First-principles data

Within r2SCAN, A15 Ti3Ir (-2.4% uniaxial deformation along [111]) is found to have an average volume per atom of 16 Å³/atom. As measured, unstrained Ti3Ir (Pm-3n) has a volume of 15.64 Å³/atom (diffraction). Within PET-MAD-S 1.6 (machine-learned potential), dialuminum trisulfide (R-3c) ((0001) biaxial strain, ε = -1.5%) (remark: without LO-TO splitting) is found to have a top zone-centre optical mode of 437 cm-1. HfTa2W4N7 (C2/m) was studied in SevenNet-0 (machine-learned potential), where its polycrystalline shear modulus in the Voigt-Reuss-Hill approximation equals 80.20 GPa, its E_VRH equals 220.6 GPa, its Poisson's ratio (Voigt–Reuss–Hill average) equals 0.376, its polycrystalline P-wave velocity equals 5.130 km s⁻¹, its isotropic aggregate VS equals 2.290 km s⁻¹ and its Debye temperature (elastic) equals 349.6 K. Within PBE, NaLiClBr (R3m) (at 1 GPa) is found to have an average volume per atom of 21 Å³/atom. Within PBE, VNbO4 (I-4m2) (spins alternating (110) planes) is found to have a maximum site-projected spin moment of 1.199 Bohr magnetons. Within LDA, In5GaP6 (indium gallium phosphide) (Pm) (-4.5% uniaxial deformation along [010]) is found to have a calculated minimum vertical band gap of 0.413 eV. Within r2SCAN, KNaAl2Te4 (potassium sodium aluminum telluride) (I422) (+1.5% uniaxial deformation along [001]) is found to have a calculated minimum vertical band gap of 1.979 eV. Within PBE0@PBE, Föppl-structure dilithium peroxide ((0001) biaxial strain, ε = -1.5%) is found to have a calculated minimum vertical band gap of 5.171 eV. In experiments on unstrained LiO (P63/mmc), the optical gap is 3.0 eV (powder, 295 K, UV/Vis diffuse reflectance). Within PBE, LiVF4 (lithium vanadium fluoride) (I4_1md) is found to have a maximum site-projected spin moment of 1.873 Bohr magnetons. TaW4 intermetallic (C2/m) was studied in PET-OMat-S (machine-learned potential), where its polycrystalline shear modulus in the Voigt-Reuss-Hill approximation equals 113.4 GPa, its E_VRH equals 298.8 GPa, its Poisson's ratio (Voigt–Reuss–Hill average) equals 0.318, its polycrystalline P-wave velocity equals 4.799 km s⁻¹, its isotropic aggregate VS equals 2.480 km s⁻¹ and its Debye temperature (elastic) equals 324.6 K. Experimentally, Ta0.20W0.80 (alloy, A2 (bcc), Im-3m) has a Debye temperature of 354 K (calorimetric, low-temperature limit). Experimentally, Ta0.2W0.8 (alloy, Im-3m) has a Young's modulus of 321 GPa (polycrystal, powder metallurgy, read from smoothed curve). WMo3S6Se2 (Cm) (at 6 GPa) was studied in GFN1-xTB (tight binding), where its direction-averaged hole mass mh (harmonic mean) equals 0.691 m_0. Within PBE+D3(BJ), cinnabar-type mercury(II) selenide is found to have an elastic constant C33 of 54.12 GPa, an elastic constant C44 of 19.38 GPa and a Poisson's ratio (Voigt–Reuss–Hill average) of 0.284. Measurements on HgSe (F-43m) find a Poisson's ratio of 0.361 (isotropic average of measured elastic constants). Within PET-OMat-S (machine-learned potential), lithium gallium disulfide (R-3m) (remark: without LO-TO splitting) is found to have a top zone-centre optical mode of 339 cm-1. Within r2SCAN+D3(BJ)-ATM, Mo4Se5Te3 (Pm) ((001) biaxial strain, ε = -1.5%) is found to have an average volume per atom of 22 Å³/atom. Within r2SCAN, Ge2STe (Cm) (biaxially strained by +2% in the (001) plane, cell otherwise fixed) is found to have a calculated minimum vertical band gap of 0.818 eV. Within BLYP, Cs2HfVBr6 (cesium hafnium vanadium bromide) (P-3m1) is found to have a net spin moment of 0.1 μB/atom.